At the DFT-PBEsol level, hcp copper [P63/mmc] (under biaxial strain of +0.75% in the (10-10) plane) shows a V/N of 11.5 A^3/atom. Experiment gives unstrained Cu (Fm-3m) a volume of 11.79 Å³/atom (293 K, diffraction).
At the Stillinger-Weber (force field) level, Hg5S3Se2 [R3m] shows a V/N of 26.3 A^3/atom.
At the HSE06@PBE level, a two-dimensional crystal of ZrHfN2Br2 shows a VBM depth below vacuum of 6.78 eV.
At the DFT (r2SCAN) level, CdPt2Ca [Fm-3m] (remark: doubtful) shows a density of states N(E) averaged over approximately E_F ± 0.2 eV of 0.397 states/eV per atom.
At the MACE-MPA-0 (machine-learned potential) level, Sn3SiSe8 [Immm] shows a lowest q = 0 optical phonon frequency ν_opt (minus sign if imaginary) of -120.0 cm⁻¹.
At the revPBE level, InY2BN4 [Cm] (remark: doubtful) shows a directional harmonic mean hole mass ⟨1/m_h*⟩⁻¹ of 1.263 mₑ.
At the DFT (r2SCAN) level, W2NbCrN4 [P3m1] (-2% biaxial strain in the (0001) plane) shows a V/N of 9.5 A^3/atom.
According to DFT-PBE, PdPtGe [Pm] (-1.6% biaxial strain in the (010) plane) has a unit-cell edge length a of 6.634 angstrom, a length of lattice vector b of 3.636 angstrom, a length of lattice vector c of 6.671 angstrom, a theoretical density of 13.33 g/cc, a ⟨d_NN⟩ of 2.522 angstrom and a min. Pt–1NN distance of 2.462 angstrom.
At the PET-OMat-S (machine-learned potential) level, CuNiTi [I4mm] (+2% strain along [110], no Poisson relaxation) shows an energy difference ΔE with respect to the unstrained lattice of 4.336 meV atom⁻¹ and a σ (uniaxial, tension positive) of 5.324 GPa.
At the SevenNet-0 (machine-learned potential) level, Bi2Al2Li3 [C2/m] (remark: without LO-TO splitting) shows a maximum zone-center phonon frequency (no LO-TO splitting) of 334 cm⁻¹.
At the DFT-PBE level, RuPtPdNi [Pmmm] (on the lattice of FePtPdNi) shows a total magnetic moment per atom of 0.00 Bohr magnetons per atom.
At the r2SCAN+rVV10 level, PbZr3Ba4O12 [Im-3m] (remark: doubtful: it includes the strain energy of another functional's geometry) shows a formation energy from the elements of -3.27 eV atom⁻¹.
According to DFT-PBE, Hg2LiNaTe2 [P-3m1] has a theoretical density of 6.733 g/cc, a ⟨d_NN⟩ of 3.144 angstrom, a unit-cell edge length a of 5.171 angstrom, a length of lattice vector c of 7.310 angstrom and an average distance from the Hg site to its 3 nearest neighbors of 3.019 angstrom.
At the vdW-DF level, PtMo2 [R32] shows a formation energy from the elements of -0.12 eV atom⁻¹.
According to GW (G0W0 from PBE), PtS [P42/mmc] (-1% biaxial strain in the (001) plane) has a calculated direct gap E_g,dir of 1.038 eV. Experimentally, unstrained PtS (P42/mmc) has an optical gap of 0.8 eV (300 K, direct).
According to hybrid DFT (HSE06), Li2CdSiTe4 [I-4] (+4.5% shear strain between [100] and [001]) has a calculated band gap E_g of 2.29 eV.
At the DFT-PBE level, SrHfCu2Sb4 [P4mm] (at 2 GPa) shows a volumetric strain of -3.167 %.
According to DFT-PBEsol, TiV2NbO8 [Pm] has a min. Nb–1NN distance of 1.840 angstrom and a longest Nb–X distance (X = first-shell neighbor) of 1.980 angstrom.
At the DFT-PBE level, CoRhFe2 [Cmmm] (under biaxial strain of +0.5% in the (100) plane) shows a total magnetic moment per atom of 2.14 Bohr magnetons per atom.
At the PET-OMat-S (machine-learned potential) level, NiCo2S4 [Fd-3m] shows a V/N of 14.5 A^3/atom.
According to HSE06@PBE, AgNa3S2 [Ibam] (under biaxial strain of +1% in the (001) plane) has a calculated band gap E_g of 3.26 eV.
At the LAK level, Ni2SeO [P4/mmm] (remark: doubtful) shows a V/N of 13.9 A^3/atom.
According to SevenNet-l3i5+D3(BJ) (machine-learned potential), ZrSi3O8 [C2/m] has a formation energy from the elements of -2.74 eV atom⁻¹.
According to PBE+D3(BJ), Al8Te3Se3S2 [Pm] (cell parameters taken from Ga8Te3Se3S2) has a ⟨d_NN⟩ of 2.453 angstrom and an average distance from the Al site to its 4 nearest neighbors of 2.519 angstrom.
At the MACE-MPA-0 (machine-learned potential) level, MoWGeSi3 [Amm2] (ε_[100] = +3%, uniaxial) shows an energy difference ΔE with respect to the unstrained lattice of 18.30 meV atom⁻¹ and a σ (uniaxial, tension positive) of 13.66 GPa.
At the HSE06@PBE level, Ga2MgSiO6 [P-6m2] (at a pressure of 3 GPa) shows a calculated direct gap E_g,dir of 2.516 eV.
According to DFT-PBE, cadmium sulfide [P63mc] (cell parameters taken from CdSe) has a VRH shear modulus G of 18.38 GPa, a Hill-averaged Young's modulus of 45.11 GPa, a c11 of 53.97 GPa, a c12 of 17.21 GPa and a c13 of 12.10 GPa. Experiment gives unstrained CdS (P63mc) a Young's modulus of 42 GPa, a C11 of 90.7 GPa and a C13 of 47.3 GPa. Experiment gives unstrained CdS (hexagonal (6mm), P63mc) a C12 of 52.1 GPa (single crystal). Experiment gives unstrained CdS (hexagonal, P63mc) a shear modulus of 15 GPa (293 K, polycrystal average from single-crystal data).
According to HSE06@PBE, a two-dimensional crystal of MoWSeS2Te (+0.8% uniaxial strain along the shortest lattice vector) has a calculated band gap E_g of 2.00 eV.
At the DFT (r2SCAN) level, WNbO4 [I-4m2] (under biaxial strain of +2.4% in the (001) plane) shows a V/N of 11.8 A^3/atom.
At the r2SCAN+SOC level, Cu3CdO4 [Pm] (at a pressure of 15 GPa) shows a D(E_F) of 0.829 states/eV per atom.
At the DFT-PBEsol level, InGaYN3 [P3m1] shows a theoretical density of 7.224 g/cc, a ⟨d_NN⟩ of 2.268 angstrom, a unit-cell edge length a of 3.279 angstrom, a length of lattice vector c of 7.786 angstrom and an average distance from the Ga site to its 6 nearest neighbors of 2.216 angstrom.
According to DFT (LDA), a two-dimensional crystal of PbPSe3 (cell parameters taken from PbPTe3) has a VBM depth below vacuum of 5.92 eV.